First-principles data

Q: What does PET-OMat-S (machine-learned potential) give for trigonal AlGaNAs in P3m1 (+1.5% uniaxial strain along [1-100])?
A: The mean atomic volume is 17 Å³ per atom.

Q: What does MACE-MPA-0 (machine-learned potential) give for monoclinic ordered Ga<sub>0.75</sub>Al<sub>0.25</sub>N in Pm (at 5 GPa)?
A: The mean atomic volume is 11 Å³ per atom.

Task: estimate the DFT-PBEsol result for tetragonal Co<sub>11</sub>Nb<sub>5</sub> in P4mm.
Answer: mean atomic volume 12 Å³ per atom

Task: estimate the DFT-r2SCAN result for orthorhombic VTaS<sub>5</sub> in Pmm2 (remark: doubtful: it relaxed to a cell whose proportions differ from the given one's by over 8%).
Answer: mean atomic volume 27 Å³ per atom

Task: estimate the DFT-PBEsol result for hexagonal ZnMg<sub>2</sub>O<sub>3</sub> in P-6m2 (+2.4% uniaxial strain along [1-100]).
Answer: mean atomic volume 11 Å³ per atom

Q: What does DFT-PBEsol give for Ni2AsBr in P-6m2?
A: The mean atomic volume is 16 Å³ per atom.

Q: What does DFT-PBEsol give for cubic indium bismuthide in Fm-3m?
A: The mean atomic volume is 30 Å³ per atom.
Measurements on InBi (P4/nmm) find a volume of 29.88 Å³/atom (diffraction).

Q: What does MACE-MPA-0 (machine-learned potential) give for tetragonal TiPbCaSrO<sub>6</sub> in I-4 (-2.25% biaxial strain in the (001) plane)?
A: The mean atomic volume is 13 Å³ per atom.

Q: What does DFT-PBE give for Co2RuSi6 in P-3m1?
A: The mean atomic volume is 14 Å³ per atom.

Q: What does DFT-PBEsol give for monoclinic SnCuAg<sub>2</sub> in P2<sub>1</sub>/m (+1% uniaxial strain along [001])?
A: The mean atomic volume is 17 Å³ per atom.

Task: estimate the PET-OMat-S (machine-learned potential) result for orthorhombic ordered PbS<sub>0.5</sub>Se<sub>0.5</sub> in Pmmm.
Answer: mean atomic volume 29 Å³ per atom

Q: What does PET-OMAD-S (machine-learned potential) give for tetragonal WO3 in P4/ncc?
A: The mean atomic volume is 14 Å³ per atom.
In experiments on WO3 (P4/ncc), the volume is 13.74 Å³/atom (diffraction).

Q: What does DFT-r2SCAN give for rhombohedral GeCSi<sub>6</sub> in R3 (-3% biaxial strain in the (0001) plane)?
A: The mean atomic volume is 16 Å³ per atom.

Q: What does DFT-r2SCAN give for cuprite cuprous oxide (at 6 GPa)?
A: The mean atomic volume is 12 Å³ per atom.
In experiments on Cu2O (Pn-3m) at ambient pressure, the volume is 12.96 Å³/atom (diffraction).

Q: What does DFT-r2SCAN give for ScInO3 in P63/mmc?
A: The mean atomic volume is 13 Å³ per atom.

Task: estimate the PW91 result for rock-salt InN in Fm-3m.
Answer: mean atomic volume 13 Å³ per atom
As measured, InN (P63mc) has a volume of 15.39 Å³/atom (diffraction).

Q: What does GFN1-xTB (tight binding) give for tetragonal palladium in I4/mmm?
A: The mean atomic volume is 16 Å³ per atom.
As measured, Pd (Fm-3m) has a volume of 14.75 Å³/atom (diffraction).

Task: estimate the DFT-PBE result for monoclinic AlCu<sub>3</sub>Ni<sub>2</sub> in Pm (-1.2% biaxial strain in the (001) plane).
Answer: mean atomic volume 12 Å³ per atom

Q: What does PET-OMAD-S (machine-learned potential) give for rhombohedral NbZr<sub>3</sub>C<sub>4</sub> in R-3m (+0.5% biaxial strain in the (0001) plane)?
A: The mean atomic volume is 12 Å³ per atom.

Q: What does SevenNet-0 (machine-learned potential) give for tetragonal Sn<sub>2</sub>PbBaO<sub>6</sub> in I-42m?
A: The mean atomic volume is 14 Å³ per atom.

Task: estimate the DFT (LDA) result for orthorhombic MoWTaTi in Cmm2 (+0.8% biaxial strain in the (010) plane).
Answer: mean atomic volume 16 Å³ per atom

Task: estimate the DFT-PBEsol result for ZrVMoSi6 in P2 (+1.6% biaxial strain in the (001) plane).
Answer: mean atomic volume 14 Å³ per atom

Q: What does DFT-PBE give for cubic Cu<sub>3</sub>IrN in Pm-3m?
A: The mean atomic volume is 12 Å³ per atom.

Q: What does GFN1-xTB (tight binding) give for orthorhombic Ge<sub>3</sub>Si<sub>11</sub> in Imm2 (+3% uniaxial strain along [100])?
A: The mean atomic volume is 23 Å³ per atom.

Task: estimate the PET-OMat-S (machine-learned potential) result for tetragonal trizinc diantimonide in P4<sub>2</sub>/nmc.
Answer: mean atomic volume 26 Å³ per atom

Task: estimate the PET-OMAD-S+D3(BJ) (machine-learned potential) result for rhombohedral TaNaS<sub>3</sub> in R3c.
Answer: mean atomic volume 20 Å³ per atom

Task: estimate the rigid-ion Morse (force field) result for tetragonal Cu<sub>2</sub>BaO<sub>2</sub> in I4<sub>1</sub>/amd (-3% biaxial strain in the (100) plane).
Answer: mean atomic volume 15 Å³ per atom
When unstrained Cu2BaO2 (I41/amd) is measured, the volume is 16.48 Å³/atom (diffraction).

Q: What does DFT-r2SCAN give for trigonal ordered InAs<sub>0.5</sub>Sb<sub>0.5</sub> in P3m1 (at 3 GPa)?
A: The mean atomic volume is 30 Å³ per atom.

Q: What does DFT (LDA) give for PbAlGeH in P3m1 (+1.5% uniaxial strain along [0001])?
A: The mean atomic volume is 18 Å³ per atom.

Task: estimate the DFT-PBEsol result for NaFeSn2O6 in C2/c (-1.6% biaxial strain in the (001) plane) (remark: not the ground state).
Answer: mean atomic volume 14 Å³ per atom

Q: What does DFT-PBE give for monoclinic Ta<sub>5</sub>Hf<sub>2</sub>N<sub>7</sub> in C2/m?
A: The mean atomic volume is 11 Å³ per atom.

Q: What does DFT (LDA) give for LaAgSTe in P21/c (+1.6% biaxial strain in the (010) plane)?
A: The mean atomic volume is 24 Å³ per atom.